Calculations on TiV2Mn (space group No. 225) (in the TiV2Mo lattice) with MS0 (remark: doubtful) yield a density of states within about 0.2 eV of the Fermi level of 0.597 states/eV per atom, a mean Fermi velocity of 1.737 10⁵ m/s, a spin polarisation near the Fermi level of -83.45 % and a largest spin moment on one atom of 2.977 μB.
With GGA-PBEsol, we obtain for AlNi (space group No. 12) (+3% biaxial strain in (001), no Poisson relaxation) a density of states within about 0.2 eV of the Fermi level of 0.455 states/eV per atom, an energy relative to the unstrained cell of 23.98 meV/atom and a mean in-plane stress, positive in tension of 9.596 GPa.
With r²SCAN, we obtain for ScPt2Ga7 (space group No. 139) ((110) biaxial strain, ε = +2.4%) a density of states within about 0.2 eV of the Fermi level of 0.255 states/eV per atom and a mean in-plane stress, positive in tension of 3.545 GPa.
Calculations on LaPdSi2 (space group No. 63) ((001) biaxial strain, ε = +2.25%) with GGA-PBEsol yield a density of states within about 0.2 eV of the Fermi level of 0.431 states/eV per atom, an energy relative to the unstrained cell of 10.49 meV/atom and a mean in-plane stress, positive in tension of 3.810 GPa.
Calculations on PdZnO2 (space group R-3m) with DFT-LDA yield a density of states within about 0.2 eV of the Fermi level of 0.681 states/eV per atom and a mean Fermi velocity of 3.753 10⁵ m/s.
Calculations on In3Se4 (space group R-3m) (-3.6% uniaxial strain along [1-100]) with rVV10 yield a density of states within about 0.2 eV of the Fermi level of 0.189 states/eV per atom, an energy relative to the unstrained cell of 7.312 meV/atom and a uniaxial stress, positive in tension of -2.482 GPa.
Calculations on MoP (space group P63/mmc) (+2% biaxial strain in the (0001) plane) with TPSS yield a density of states within about 0.2 eV of the Fermi level of 0.429 states/eV per atom and a mean Fermi velocity of 5.779 10⁵ m/s.
With v2-sregTM, we obtain for TiMoS2Te2 (space group No. 156) a density of states within about 0.2 eV of the Fermi level of 0.324 states/eV per atom.
Calculations on Li2RhGa (space group No. 216) ((001) biaxial strain, ε = +2.4%) with GW (G0W0 from PBEsol) yield a density of states within about 0.2 eV of the Fermi level of 0.347 states/eV per atom and a mean Fermi velocity of 7.349 10⁵ m/s.
With PBEsol+SOC, we obtain for Ca2RuZnO6 (space group No. 87) a density of states within about 0.2 eV of the Fermi level of 0.376 states/eV per atom, a largest spin moment on one atom of 1.258 μB and a largest orbital moment on one atom, in size of 0.031 μB.
With r2SCAN+rVV10, we obtain for ZrCo5Al2 (space group No. 166) (in the VCo5Al2 lattice) (remark: doubtful) a density of states within about 0.2 eV of the Fermi level of 0.485 states/eV per atom, a spin polarisation near the Fermi level of -23.89 % and a largest spin moment on one atom of 2.128 μB.
Calculations on Ni6AgAu (space group No. 123) (in the ferromagnetic phase) with optB86b-vdW yield a density of states within about 0.2 eV of the Fermi level of 1.496 states/eV per atom, a spin polarisation near the Fermi level of -74.15 % and a largest spin moment on one atom of 0.541 μB.
Calculations on Zr2Nb2Ge3 (space group No. 12) ((001) biaxial strain, ε = +2.25%) with HISS+SOC yield a density of states within about 0.2 eV of the Fermi level of 0.314 states/eV per atom.
Calculations on VClBr3 (space group No. 31) (pressure: 0.5 GPa) with DFT-LDA yield a density of states within about 0.2 eV of the Fermi level of 0.932 states/eV per atom, a spin polarisation near the Fermi level of 100 % and a largest spin moment on one atom of 1.044 μB.
Calculations on BaMn2Sn2 (space group I4/mmm) with PBEsol+SOC yield a density of states within about 0.2 eV of the Fermi level of 0.408 states/eV per atom, a largest spin moment on one atom of 3.504 μB and a largest orbital moment on one atom, in size of 0.029 μB.
With r2SCAN+SOC, we obtain for ZrPo (space group No. 194) (+1% uniaxial deformation along [1-100]) a density of states within about 0.2 eV of the Fermi level of 0.333 states/eV per atom.
Calculations on MnCo3 (space group P4/mmm) with r²SCAN yield a density of states within about 0.2 eV of the Fermi level of 0.823 states/eV per atom, a spin polarisation near the Fermi level of -49.54 % and a largest spin moment on one atom of 3.382 μB. Experimentally, Co0.75Mn0.25 (alloy, Fm-3m) has an ordered moment of 0.6 μB (for Co, average moment).
With r²SCAN, we obtain for NbV2Ge6 (space group C222) (-2.25% biaxial strain in the (010) plane) a density of states within about 0.2 eV of the Fermi level of 0.488 states/eV per atom, an energy relative to the unstrained cell of 19.11 meV/atom and a mean in-plane stress, positive in tension of -9.127 GPa.
Calculations on Au4AgCuAl2 (space group R-3m) with SCAN+rVV10 yield a density of states within about 0.2 eV of the Fermi level of 0.249 states/eV per atom.
With WC, we obtain for W2RuCo (space group No. 123) a density of states within about 0.2 eV of the Fermi level of 0.835 states/eV per atom and a mean Fermi velocity of 4.931 10⁵ m/s.
Calculations on W5Mo (space group No. 12) ((100) biaxial strain, ε = +2.4%) with GGA-PBEsol yield a density of states within about 0.2 eV of the Fermi level of 0.502 states/eV per atom, an energy relative to the unstrained cell of 30.93 meV/atom and a mean in-plane stress, positive in tension of 13.14 GPa.
Calculations on CoPt5 (space group No. 12) (pressure: 16 GPa) with LDA+SOC yield a density of states within about 0.2 eV of the Fermi level of 1.339 states/eV per atom, a largest spin moment on one atom of 1.777 μB and a largest orbital moment on one atom, in size of 0.047 μB.
With HSE, we obtain for MoSiO2 (space group No. 156) a density of states within about 0.2 eV of the Fermi level of 0.196 states/eV per atom and a mean Fermi velocity of 7.424 10⁵ m/s.
Calculations on AgInS2 (space group P3m1) (on the lattice of AgInSe2) with DFT-LDA (remark: doubtful: the average over energy may be far from the value at the Fermi level itself, and can even change the other way) yield a density of states within about 0.2 eV of the Fermi level of 0.207 states/eV per atom.